Computed values

Formula & Symmetry & Case & Theory & Remark & Result & experimental value \\
\hline
hexagonal gadolinium oxide & #164 & - & DFT-HSE06 & - & calculated widest gap in the density of states around E$_F$ 5.227 eV; calculated E$_{LUMO}$ − E$_{HOMO}$ 5.227 eV; maximum site-projected spin moment 6.850 Bohr magnetons & Gd2O3 (Ia-3): band gap 5.3 eV (approximate) \\
tetragonal lithium aluminate & #141 & - & DFT-r2SCAN & - & heat of formation -3.00 eV/atom & LiAlO2 (P41212): formation enthalpy -1190 kJ/mol (298 K, Kubaschewski's thermochemical tables) \\
CoPd2Al3 & P4/mmm & (110) surface, 4.1 Å film & DFT-r2SCAN & doubtful & work function 4.83 eV & - \\
cubic magnesium nitride & #206 & point defect Pt$_{Mg}$, site fraction 1/24 & r²SCAN+D3(BJ) & - & substitutional energy 4.04 eV & - \\
AlB7N4P4 & Cm & sheet, 1 layer & DFT (LDA) & - & DOS within ~0.2 eV of E$_F$ 0.074 states/eV per atom & - \\
orthorhombic Cd$_5$ZnSe$_5$Te & #25 & - & DSH & - & calculated widest gap in the density of states around E$_F$ 1.677 eV; calculated E$_{LUMO}$ − E$_{HOMO}$ 1.677 eV & - \\
Ca4Ag3AuPb8 & I-42m & - & PET-OMat-S (machine-learned potential) & - & heat of formation -0.32 eV/atom & - \\
orthorhombic Li$_6$Be$_3$Si$_2$Ge & #44 & - & DFT-HSE06 & - & enthalpy of mixing ΔH$_{mix}$ from the F$\bar{4}$3m end members Li$_2$BeSi and Li$_2$BeGe 0.079 meV per atom & - \\
hexagonal La$_2$RuIr$_3$ (10$\bar{1}$0) surface & #194 & 4.7 Å thick film & PBEsol+DMFT & - & largest screened d-shell local moment in the paramagnetic phase 0.255 Bohr magnetons; largest instantaneous d-shell magnetic moment 1.592 Bohr magnetons; mass enhancement m*/m 1.089 & - \\
orthorhombic HfPtGe (001) surface & #62 & 15.3 Å thick film & DFT-r2SCAN & - & surface energy γ 2.14 J m⁻² & - \\
SrAu2P & I-4m2 & Te substituting for P, 1 in 9 & SG4 & - & DOS within ~0.4 eV of E$_F$ 0.380 states/eV per atom & - \\
ScZr2Fe & Pnma & (110) surface, 7.7 Å film & DFT-HSE06 & doubtful: it includes the strain energy of another functional's geometry & surface energy γ 1.74 J m⁻² & - \\
monoclinic In$_2$Al$_5$As$_6$Sb & #8 & point defect Zn$_{Al}$ (site 1 of 5), site fraction 1/10 & PET-OMat-S (machine-learned potential) & - & substitutional energy 0.74 eV & - \\
delafossite ScCuO$_2$ & #166 & point defect Al$_{Sc}$, site fraction 1/7 & DFT-r2SCAN & - & substitutional energy 1.77 eV & - \\
La3In2Ga2 & C2/m & - & HSE12 & - & calculated band gap 0.00 eV & - \\
trigonal Pd$_2$Ge & #157 & point defect Sn$_{Pd}$ (11-fold site), site fraction 1/18 & rev-vdW-DF2 & - & DOS within ~0.4 eV of E$_F$ 0.250 states/eV per atom & - \\
tetragonal ScRuAl$_5$ & #123 & point defect Co$_{Ru}$, site fraction 1/4 & DFT-r2SCAN & doubtful & substitutional energy 0.53 eV & - \\
tetragonal Yb$_5$Sn$_3$ & #140 & point defect C$_{i}$[0], 32-site supercell & DFT-HSE06 & - & DOS within ~0.4 eV of E$_F$ 0.625 states/eV per atom & - \\
BaMg2AgSi & I4mm & neutral Si-on-Ag antisite, 25-atom cell, from the pure elements & MACE-MPA-0 (machine-learned potential) & - & E$_{form}$ -0.15 eV & - \\
K8Na3Tl13 & R-3m & neutral Na-on-Tl antisite (next to 5 K, 1 Na and 6 Tl), 24-atom cell, from the pure elements & DFT-HSE06 & doubtful: it includes the strain energy of another functional's geometry & E$_{form}$ 0.67 eV & - \\
BaSr$_2$Au$_6$ & - & (10$\bar{1}$0)-oriented film, film thickness ca. 7 Å, Miller–Bravais indices {11-20} in the hexagonal parent, Pt substitution at the outermost Au positions & DFT-HSE06 & - & work function 3.93 eV & - \\
monoclinic Pd$_3$Ag$_8$ & #12 & - & DFT-r2SCAN & - & mean atomic volume 16.6 Å^3/atom & - \\
hexagonal V$_2$W$_3$N$_5$ & #187 & neutral vanadium antisite on the W site (site 2 of 2), 40-atom cell, chemical potentials of the pure elements & PET-OMAD-S (machine-learned potential) & - & E$_{form}$ -2.71 eV & - \\
orthorhombic HfWTi$_2$O$_8$ & #21 & point defect Vac$_{Ti}$[0], 36-atom cell, chemical potentials of the pure elements & DFT-r2SCAN & - & E$_{form}$ 3.00 eV & - \\